First-principles data

* AgSbSe in Pnma: HSE06 theoretical smallest direct band-gap energy E<sub>g</sub>,dir 0.63 eV, theoretical E<sub>g</sub> (with SOC) 0.48 eV
* BaCaSn<sub>2</sub> in Amm2: r2SCAN average volume per atom 35.6 A^3/atom
* CuGa<sub>5</sub>O<sub>8</sub> in F-43m: r2SCAN+rVV10 enthalpy of formation -1.90 eV/atom
* CrSiTe<sub>3</sub> in R-3: r2SCAN+rVV10 average volume per atom 28.1 A^3/atom
* Bi6WO12 in R-3: DD-r2SCANH with spin-orbit coupling DD-r²SCANH direct–fundamental gap difference E<sub>g</sub>,dir − E<sub>g</sub> 0.35 eV
* BaPd2Au3 in P6/mmm, (20-21) surface: r2SCAN specific surface energy 1.02 J m-2
* CaAl2Si2-type As<sub>2</sub>BaCd<sub>2</sub>: HSE06 theoretical smallest direct band-gap energy E<sub>g</sub>,dir 0.92 eV, theoretical E<sub>g</sub> (with SOC) 0.81 eV [lab value: band gap = 0.73 eV (powder, photoluminescence)]
* Al<sub>7</sub>C<sub>3</sub>N<sub>3</sub> in P6<sub>3</sub>mc: the RPA on the rivals' mixture (on r2SCAN's orbitals) energy relative to the competing phase assemblage in the random-phase approximation 114 meV atom⁻¹
* SSb<sub>2</sub> in P-3m1: optB86b-vdW enthalpy of formation -0.13 eV/atom
* MoSSe in P-3m1, As<sub>S</sub>: the study of a defect (r2SCAN+rVV10, against HSE06's band edges) formation energy of the defect with the Fermi level at mid-gap, under growth conditions that favour it 0.30 eV
* LiRbSe in P4/nmm: HSE06 theoretical electronic band gap 3.29 eV
* RbZnPO4 in P21, (100) surface: r2SCAN valence band maximum below the vacuum level 5.48 eV
* cubic Na3PSe4 in I-43m: r2SCAN+rVV10 theoretical density 3.64 g/cc, ΔE vs. competing phases -24 meV atom⁻¹, cohesive energy E<sub>c</sub> 3.12 eV/atom
* ErMgNi in P-62m: r2SCAN theoretical density 7.16 g/cc, ΔE vs. competing phases 49 meV atom⁻¹, density of states at the Fermi level 0.81 per eV per atom
* Al<sub>2</sub>Se<sub>4</sub>Zn in I-4, (121)-oriented surface: r2SCAN+rVV10 specific surface energy 0.76 J m-2
* Ca3Co4Ge4 in I-43m: r2SCAN shear elastic modulus 48 GPa, elastic modulus 119 GPa
* Cu<sub>2</sub>GeO<sub>3</sub> in Cc: B3LYP theoretical electronic band gap 2.01 eV
* ZnBeO2 in Pna21: HSE06 enthalpy of formation -2.17 eV/atom
* AsRh<sub>2</sub> in Pnma, O<sub>i</sub>: r2SCAN binding energy E<sub>b</sub> of one inserted O atom -0.60 eV, ΔV<sub>rel</sub>(O_i) 16.7 Å3, Δμ<sub>tot</sub> of the cell upon incorporation of a single O atom 0.00 μB
* GaHf<sub>3</sub>N in Cmcm, (130)-oriented surface: r2SCAN (remark: on (130), next to Hf) E<sub>a</sub>(H<sub>2</sub>* dissociation, r2SCAN) 0.05 eV, r2SCAN saddle-point energy for H<sub>2</sub> dissociation -0.52 eV
* ZrTe3 in P21/m: r2SCAN+rVV10 average volume per atom 29.5 A^3/atom [lab value: volume = 28.95 Å³/atom (293 K, diffraction)]
* CaK<sub>2</sub>O<sub>4</sub>Pb in P2/m: r2SCAN+rVV10 enthalpy of formation -1.93 eV/atom
* CrRh2Te4 in C2/m: r2SCAN theoretical density 7.80 g/cc, ΔE vs. competing phases 12 meV atom⁻¹, cohesive energy E<sub>c</sub> 3.78 eV/atom, density of states at the Fermi level 0.33 per eV per atom
* GaLaSe<sub>2</sub> in Pm, (010)-oriented surface: HSE06, as a correction to r2SCAN+rVV10 (remark: a learned potential puts a cut that couldn't be used 0.07 J/m² lower) ionisation energy calculated with HSE06 4.65 eV, HSE06 electron affinity of the most stable surface 3.79 eV
* GdZrNi2As2 in P-3m1: r2SCAN enthalpy of formation -1.05 eV/atom
* Zr8In in Cmcm: r2SCAN+rVV10 average volume per atom 22.9 A^3/atom
* Cd<sub>5</sub>Se<sub>4</sub>Te in Imm2: r2SCAN+rVV10 shear elastic modulus 14 GPa, elastic modulus 39 GPa
* AgH<sub>7</sub>C<sub>5</sub>O<sub>2</sub> in P2<sub>1</sub>/c: an optimally tuned hybrid with spin-orbit coupling theoretical electronic band gap 5.33 eV
* N<sub>4</sub>ScZr<sub>5</sub> in C2/m: r2SCAN enthalpy of formation -1.60 eV/atom
* elpasolite Cs<sub>2</sub>F<sub>6</sub>NaY: HSE06 theoretical smallest direct band-gap energy E<sub>g</sub>,dir 9.30 eV
* GeO<sub>6</sub>Si<sub>2</sub> in C2: PBE0 theoretical electronic band gap 7.56 eV
* Pr3AsBr3 in I4132: r2SCAN+rVV10 shear elastic modulus 18 GPa, elastic modulus 48 GPa